Crystal & Symmetry & System & Method & Calculated band gap [eV] & measured \\
\hline
argutite (GeO₂) & - & - & DFT (r2SCAN) & 2.51 & band gap = 4.6 eV (rutile, single crystal, spectroscopic ellipsometry) \\
CsCoS₂ & Immm & - & BEEF-vdW & 0.00 & - \\
PbGe₅Si₂ & Pmm2 & - & r2SCAN-L & 0.00 & - \\
Ba₂Y₂O₅ & C2/m & [100] axis strained uniaxially by -3% & ωB97X & 9.13 & - \\
AgZnGaAl2 & I4mm & - & DFT (r2SCAN) & 0.00 & - \\
HfCuAg & I4mm & lattice parameters set to HfAuAg values & DFT (r2SCAN) & 0.00 & - \\
Rb₂SF₄Cl₂ & I4/m & - & PBEsol+D3(BJ) & 2.23 & - \\
Th₂NAsO & P3m1 & (0001)-plane biaxial strain: +1.5% & PBE0 & 2.32 & - \\
fergusonite LaNbO4 & C2/c & +2% biaxial strain in the (010) plane, other dimensions held & hybrid DFT (HSE06) & 5.36 & unstrained LaNbO4 (monoclinic fergusonite, C2/c): band gap = 4.35 eV (powder, UV-vis diffuse reflectance) \\
D019 Fe₃Sn & - & - & HISS & 0.00 & - \\
LaZrNbO6 & P312 & - & r2SCAN+D3(BJ)-ATM & 4.21 & - \\
MgZn₄S₄Te & R3m & - & DFT (LDA) & 0.20 & - \\